1. WZ InP, Ru dopant on an In site, 1 out of 24: DFT-HSE06 calculated largest energy gap near the Fermi level 1.204 eV, calculated energy of the lowest unoccupied state relative to the highest occupied state 0.000 eV; vs lab value: InP (P63mc): band gap = 1.42 eV (nanostructure, 300 K, photoluminescence)
2. HfTeHI [R3m], sheet, 3 layers thick: r2SCAN+D3(BJ) cleavage energy 0.5 J/m^2
3. AuBaO2 [R-3m], (11-20) surface, slab thickness = 10.4 Å: optB86b-vdW (remark: doubtful: it includes the strain energy of another functional's geometry) specific surface energy 0.5 J/m^2
4. VTi3C2P2 [P3m1], neutral C monovacancy (next to 6 Ti), 32-site supercell: DFT-r2SCAN DOS near EF (about ±0.4 eV) 0.447 states/eV per atom
5. HfV3C4 [R-3m]: DFT-PBEsol DOS near EF (about ±0.2 eV) 0.475 states/eV per atom, VRH shear modulus G 206.7 GPa, isotropic Young's modulus in the Voigt–Reuss–Hill (VRH) scheme 504.6 GPa, second-order elastic constant C11 559.7 GPa, second-order elastic constant C12 148.6 GPa, second-order elastic constant C13 189.4 GPa
6. SrS3 [Aea2], (010) surface, slab thickness = 16.1 Å: DFT (LDA) calculated direct band gap 1.149 eV
7. Nb6Al2MgC3 [Cm]: DFT-r2SCAN DOS near EF (about ±0.4 eV) 0.362 states/eV per atom, VRH shear modulus G 108.9 GPa, isotropic Young's modulus in the Voigt–Reuss–Hill (VRH) scheme 268.4 GPa, mixing enthalpy with respect to R3m MgNb2C and R3m AlNb2C -1.975 meV atom⁻¹, Voigt-Reuss-Hill Poisson ratio ν_VRH 0.233, polycrystalline P-wave velocity 7.088 km s⁻¹
8. Au4Ti3 [I4/mmm], neutral Au monovacancy (14-fold site), 35-site supercell: DFT-r2SCAN mean outward relaxation of the nearest neighbours around the defect -0.059 Å, largest host-atom relaxation distance 0.171 Å
9. NdTe, (001) film, ca. 10 Å thick, outermost neodymium exchanged for manganese: PBEsol+SOC work function 4.5 eV
10. Pt2CoCr [P4/mmm]: PET-OMat-S (machine-learned potential) average volume per atom 14 A^3/atom; vs lab value: volume = 13.66 Å³/atom (diffraction)
11. PbY2Te4 [P-1], neutral Te monovacancy (5-fold site), relative to the pure elements, supercell of 35 atoms: DFT-r2SCAN (remark: doubtful: it includes the strain energy of another functional's geometry) E_form 3.1 eV
12. PtSnS4 [P-3m1]: HSE06+D3(BJ) calculated largest energy gap near the Fermi level 1.164 eV, calculated energy of the lowest unoccupied state relative to the highest occupied state 1.164 eV
13. Ag7CuRh [Imm2]: MACE-MPA-0 (machine-learned potential) B0 97 GPa
14. Si8CGe7 [Pm], Al dopant on a Si site (site 3 of 8), 1 out of 16: HISS DOS near EF (about ±0.4 eV) 0.108 states/eV per atom
15. Ir2Mg4GeSi [P-6m2], As dopant on a Ge site, 1 out of 4: MACE-MPA-0 (machine-learned potential) substitution energy 0.1 eV
16. Sc3MgN [P1], neutral Sc monovacancy (site 3 of 6), relative to the pure elements, supercell of 30 atoms: DFT-PBEsol E_form 1.6 eV
17. GaIn7Se5S3, sheet: r2SCAN+D3(BJ)-ATM calculated largest energy gap near the Fermi level 2.060 eV, calculated energy of the lowest unoccupied state relative to the highest occupied state 2.060 eV
18. Mo3S5Te, neutral Mo monovacancy (next to 5 S and 1 Te) in a sheet, 27-site supercell: MS0 (remark: doubtful) total spin moment per cell 2 Bohr magnetons
19. InAuPd4 [C2/m], (100) surface, slab thickness = 12.6 Å: vdW-DF-C09 work function 4.7 eV
20. half-Heusler LiZnAs [F-43m], (110) surface, 16.6 Å film: DFT-HSE06 specific surface energy 0.5 J/m^2
21. In2RhLa [Cmcm], Co dopant on a Rh site, 1 out of 8: DFT-HSE06 substitution energy 2.3 eV
22. SnSr2Ba2S5 [Cm]: ωB97X (remark: doubtful: it includes the strain energy of another functional's geometry) mixing enthalpy with respect to I4/m Sr4SnS5 and I4/m Ba4SnS5 5.043 meV atom⁻¹
23. Ba4Ta2O9 [P63/m]: DFT-HSE06 calculated largest energy gap near the Fermi level 5.614 eV, calculated energy of the lowest unoccupied state relative to the highest occupied state 5.614 eV
24. ordered Rb0.2K0.8F [C2/m], (010) surface, slab thickness = 7.6 Å: DFT (LDA) (remark: doubtful: it includes the strain energy of another functional's geometry) specific surface energy 0.5 J/m^2
25. VNi2Ge, (010) film, about 8 Å thick (on the ordered crystal's own axes): DFT-r2SCAN DOS near EF (about ±0.2 eV) 0.724 states/eV per atom
26. Ni2BaAs2O8 [R-3], Ge dopant on an As site, 1 out of 8: RS-DDH calculated largest energy gap near the Fermi level 4.045 eV, calculated energy of the lowest unoccupied state relative to the highest occupied state 1.147 eV, total spin moment per cell 15 Bohr magnetons, largest single-site spin moment (m_max) 1.747 Bohr magnetons
27. Co2Rh [P4/nmm]: DFT-PBEsol DOS near EF (about ±0.2 eV) 1.307 states/eV per atom, spin polarization near EF -27.30 %, largest single-site spin moment (m_max) 1.700 Bohr magnetons
28. Mg2Hf2Zn3Cd [Fmmm]: DFT-r2SCAN density ρ 8.155 g/cm³, mean NN distance 2.856 Å, unit-cell parameter a 7.018 Å, lattice parameter b 9.015 Å, c-axis lattice parameter 9.193 Å, average bond length from Zn to its 14 closest atoms 3.063 Å
29. Zr2Si [I4/mmm], (100) surface, slab thickness = 9.7 Å: DFT-PBEsol calculated Eg 0.0 eV; vs lab value: bulk Zr2Si (tetragonal, I4/mcm): band gap = 0 eV (metallic, no gap)
30. BiMg15Te16 [I-43m]: r2SCAN+D3(BJ)-ATM largest single-site spin moment (m_max) 0.358 Bohr magnetons
31. MoTa5 [P4/mmm], (110) surface, slab thickness = 6.9 Å: PET-OMat-S (machine-learned potential) specific surface energy 2.4 J/m^2
32. Bi2Sn2Cu3Au [P3m1], (11-20) surface, slab thickness = 10.7 Å: DFT-r2SCAN work function 4.4 eV